* nine-layer rhombohedral barium ruthenium trioxide, -0.8% axial strain in the [0001] direction: HSE06 mean atomic volume 13.5 Å^3/atom [measured: unstrained BaRuO3 (R-3m): volume = 13.78 Å³/atom (diffraction)]
* AsB$_5$BiP$_2$Sb in P1: r2SCAN mean atomic volume 14.7 Å^3/atom
* AlAu$_4$Zn$_2$ in I4/mmm: vdW-DF-cx (remark: doubtful: it relaxed to a cell whose proportions differ from the given one's by over 8%) mean atomic volume 17.2 Å^3/atom
* Br$_6$In$_2$Pb in R3: vdW-DF-C09 mean atomic volume 30.3 Å^3/atom
* calcium dioxide in Cmcm: r2SCAN mean atomic volume 14.1 Å^3/atom
* AuCaSbSr in F$\bar{4}$3m: PET-OMAD-S (machine-learned potential) mean atomic volume 27.2 Å^3/atom
* GaAlP2 in R3m: PET-OMat-S (machine-learned potential) mean atomic volume 20.9 Å^3/atom
* InNiPd in P4/nmm: PBEsol mean atomic volume 15.6 Å^3/atom
* C2A in Ima2: MS1 mean atomic volume 11.5 Å^3/atom
* AlCu$_4$Ti in Cmmm: r2SCAN mean atomic volume 12.7 Å^3/atom
* In$_2$Ni$_3$Ti in P4/mmm: LDA mean atomic volume 13.9 Å^3/atom
* MgP$_4$WZn$_2$ in I$\bar{4}$2m: r2SCAN mean atomic volume 21.4 Å^3/atom
* SnGe in P-6m2: GFN1-xTB (tight binding) mean atomic volume 28.7 Å^3/atom
* AlN$_2$Sc in P$\bar{3}$m1: r2SCAN mean atomic volume 9.8 Å^3/atom
* Al$_6$MoV in P4/mmm: PET-MAD-S 1.6 (machine-learned potential) mean atomic volume 14.6 Å^3/atom
* Ga2Al2N3P in P3m1: LDA mean atomic volume 12.5 Å^3/atom
* Cu$_2$MgSe$_2$SiTe$_2$ in C2: PBEsol mean atomic volume 24.2 Å^3/atom
* B$_2$La$_2$NiPtRh$_4$ in I4/mmm: PBEsol mean atomic volume 15.0 Å^3/atom
* fluorite-type lanthanum dihydride in Fm$\bar{3}$m: r2SCAN mean atomic volume 15.2 Å^3/atom [measured: volume = 15.00 Å³/atom (diffraction)]
* LuS$_4$Ta in C2/c: HSE06 mean atomic volume 21.0 Å^3/atom
* potassium metaaluminate in P4$_1$2$_1$2: PBEsol mean atomic volume 14.6 Å^3/atom [measured: KAlO2 (Pbca): volume = 14.35 Å³/atom (300 K, diffraction)]
* GeSiTi$_2$ in P2/m: vdW-DF2 mean atomic volume 16.9 Å^3/atom
* GeSiZr$_4$ in I422: HSE06 mean atomic volume 19.6 Å^3/atom
* STeTl in Cmcm, pressurized to 4.5 GPa: HSE06 (remark: doubtful: it relaxed to a cell whose proportions differ from the given one's by over 8%) mean atomic volume 25.1 Å^3/atom
* PtS$_2$Se$_2$Sn in P$\bar{3}$m1, (0001)-plane biaxial strain: -1%: HSE06+D3(BJ) mean atomic volume 20.8 Å^3/atom
* NiSn in P6/mmm: r2SCAN mean atomic volume 17.1 Å^3/atom [measured: NiSn (P63/mmc): volume = 18.18 Å³/atom (diffraction)]
* barium tritelluride in P$\bar{4}$2$_1$m: r2SCAN mean atomic volume 36.2 Å^3/atom
* As$_2$Ga$_6$InN$_5$ in R3m: r2SCAN mean atomic volume 14.9 Å^3/atom
* chalcopyrite AgAlS2 in I-42d: PBEsol mean atomic volume 20.7 Å^3/atom [measured: volume = 20.80 Å³/atom (diffraction)]
* W5Cu in Cmmm: r2SCAN mean atomic volume 15.4 Å^3/atom
* Nb$_4$Ta$_3$ in I4/mmm, (110)-plane biaxial strain: +0.75%: r2SCAN+D3(BJ) mean atomic volume 17.8 Å^3/atom
* AlInP$_2$ in R3m, (11$\bar{2}$0)-plane biaxial strain: +3%: LDA mean atomic volume 23.3 Å^3/atom